{"compound": "RuZr5N5", "space_group": "C2/m", "method": "PET-OMAD-S (machine-learned potential)", "ΔEf [eV per atom]": -1.4}
{"compound": "CaMgTi₄O₁₀", "space_group": "Amm2, #38", "system": "+1% uniaxial strain along [001], other dimensions held", "method": "HSE06 hybrid DFT", "calculated minimum direct energy gap [eV]": 4.700, "directionally averaged hole effective mass (harmonic mean) [m_0]": 2.072}
{"compound": "In₃Al₂P₅", "space_group": "R3m, #160", "system": "-1% biaxial strain in the (11-20) plane", "method": "optPBE-vdW", "remark": "doubtful", "CBM effective mass [m_0]": 0.40}
{"compound": "Pt₃Al₄", "space_group": "R3̄m, #166", "method": "vdW-DF-C09", "remark": "doubtful: it includes the strain energy of another functional's geometry", "ΔEf [eV per atom]": -0.9}
{"compound": "PtCo₃Ni", "space_group": "R3m, #160", "system": "+0.75% uniaxial strain along [010]", "method": "HSE06 hybrid DFT", "calculated band gap Eg [eV]": 0.0}
{"compound": "ZrW2O8", "space_group": "P-3m1", "method": "rev-vdW-DF2", "ΔEf [eV per atom]": -2.6}
{"compound": "NaNiF₃", "space_group": "Pm3̄m, #221", "experiment": "NaNiF3 (orthorhombic, Pnma): ordered moment 2 μB (for Ni, 4.2 K)", "method": "r2SCAN meta-GGA", "largest single-site spin moment (m_max) [μ_B]": 1.688}
{"compound": "Y₂MnPd₄As₃", "space_group": "P4̄m2, #115", "method": "HSE06 hybrid DFT", "remark": "doubtful: it includes the strain energy of another functional's geometry", "ΔEf [eV per atom]": -1.0}
{"compound": "Pb6SSeTe4", "space_group": "Cm", "system": "-3% biaxial strain in the (100) plane, other dimensions held", "method": "MACE-MPA-0 (machine-learned potential)", "strain energy Es [meV per atom]": 20.35, "mean in-plane normal stress in the tension-positive convention [GPa]": -3.686}
{"compound": "Ga6As3P2Sb", "space_group": "Cm", "method": "HSE06 hybrid DFT", "threshold energy for strong absorption (10 per micrometer) [eV]": 1.947, "optical reflectance for 589 nm light [%]": 39.67, "refractive index at a wavelength of 589 nm": 4.312, "imaginary refractive index (589 nm)": 0.613, "refractive index at a wavelength of 193 nm": 1.409, "imaginary refractive index (193 nm)": 2.809}
{"compound": "C₇H₃F₂As", "space_group": "P2₁/m, #11", "system": "at 4 GPa", "method": "vdW-DF2", "CBM effective mass [m_0]": 2.33}
{"compound": "IrO2", "space_group": "P42/mnm", "experiment": "formation enthalpy -240.16 kJ/mol (298 K)", "method": "r2SCAN meta-GGA", "remark": "doubtful", "ΔEf [eV per atom]": -0.9}
{"compound": "CoPd₅", "space_group": "R32, #155", "system": "at 6 GPa", "method": "PBEsol+DMFT", "calculated band gap Eg [eV]": 0.0}
{"compound": "Ta3V2Mo4", "space_group": "P-3m1", "method": "HSE06 hybrid DFT", "calculated band gap Eg [eV]": 0.0}
{"compound": "CoSCl", "space_group": "C2/m, #12", "method": "MVS", "calculated minimum direct energy gap [eV]": 0.881}
{"compound": "C₄H₅NO₄S", "space_group": "P1̄, #2", "system": "+4.5% biaxial strain in the (001) plane", "method": "B3LYP", "calculated minimum direct energy gap [eV]": 5.392}
{"compound": "Ce₂Ru₂Al₂C", "space_group": "C2/m, #12", "system": "-1.5% uniaxial strain along [100]", "method": "GGA-PBEsol", "unit-cell edge length a [angstrom]": 10.61, "unit-cell parameter b [angstrom]": 4.272, "c-axis lattice parameter [angstrom]": 7.053, "calculated density [g/cc]": 7.180, "average nearest-neighbor distance [angstrom]": 2.276, "minimum first-shell coordination distance d_min of Al [angstrom]": 2.459}
{"compound": "TiAl3-type VPd₃", "method": "optPBE-vdW", "remark": "not the ground state", "ΔEf [eV per atom]": -0.2}
{"compound": "Be₅Fe", "space_group": "F4̄3m, #216", "system": "+3% uniaxial strain along [001], other dimensions held", "method": "TM", "density of electronic states g(E) within roughly 0.2 eV on either side of the Fermi level [states/eV per atom]": 0.496, "spin polarization near the Fermi level [%]": -70.13, "largest single-site spin moment (m_max) [μ_B]": 1.566, "strain energy Es [meV per atom]": 5.954, "uniaxial stress (tension positive) [GPa]": 8.042}
{"compound": "β-SnS", "space_group": "Cmcm", "system": "+0.8% uniaxial strain along [010]", "experiment": "unstrained SnS (orthorhombic, Pnma): band gap 1.08 eV", "method": "HSE06 hybrid DFT", "calculated band gap Eg [eV]": 0.6}
{"compound": "GaInS2", "space_group": "R-3m", "method": "PET-MAD-S 1.6 (machine-learned potential)", "remark": "without LO-TO splitting", "highest phonon wavenumber at q = 0 (without LO–TO splitting) [1/cm]": 299}
{"compound": "Ta₂PdSi₂", "space_group": "P4/mbm, #127", "method": "DFT-LDA", "remark": "doubtful: it includes the strain energy of another functional's geometry", "ΔEf [eV per atom]": -0.5}
{"compound": "Mg₃PdAu₅Zn₃", "space_group": "Imm2, #44", "system": "+0.5% uniaxial strain along [100]", "method": "r2SCAN meta-GGA", "density of electronic states g(E) within roughly 0.4 eV on either side of the Fermi level [states/eV per atom]": 0.248, "strain energy Es [meV per atom]": 0.187, "uniaxial stress (tension positive) [GPa]": 0.360}
{"compound": "Pd₂P", "space_group": "Cmc2₁, #36", "method": "HSE06 hybrid DFT", "density of electronic states g(E) within roughly 0.4 eV on either side of the Fermi level [states/eV per atom]": 0.236}
{"compound": "HfZr₃S₃Se₅", "space_group": "Cm, #8", "system": "at 8 GPa", "method": "GFN1-xTB (tight binding)", "remark": "doubtful: it relaxed to a cell whose proportions differ from the given one's by over 8%", "calculated band gap Eg [eV]": 0.0}
{"compound": "Hf₂Zr₃Se₄Te₆", "space_group": "Cm, #8", "system": "-4.5% uniaxial strain along [100]", "method": "r2SCAN+D3(BJ)", "distance from Hf to its farthest first-shell neighbor [angstrom]": 2.898, "average Poisson strain [%]": 1.507}
{"compound": "Cd₅Be₃S₇Te", "space_group": "Cm, #8", "system": "-3% uniaxial strain along [010]", "method": "GGA-PBEsol", "calculated band gap Eg [eV]": 1.1}
{"compound": "O3-NaScO₂", "method": "r2SCAN+rVV10", "CBM effective mass [m_0]": 1.10}
{"compound": "KO3I", "space_group": "P21/m", "experiment": "KO3I (P1): volume 17.76 Å³/atom (diffraction)", "method": "GGA-PBEsol", "average volume per atom [Å^3/atom]": 19}
{"compound": "Cu2Ge", "space_group": "Pnma", "method": "r2SCAN meta-GGA", "density of electronic states g(E) within roughly 0.4 eV on either side of the Fermi level [states/eV per atom]": 0.293, "structural energy difference relative to the Fm3̄m form [meV per atom]": -41.49}
{"compound": "Ge₂TeS₃", "space_group": "C2, #5", "system": "+0.5% uniaxial strain along [010]", "method": "GGA-PBEsol", "remark": "doubtful", "directionally averaged hole effective mass (harmonic mean) [m_0]": 1.124}
{"compound": "MnIr₅Al₄", "space_group": "P4/mmm, #123", "method": "OFR2", "calculated band gap Eg [eV]": 0.0}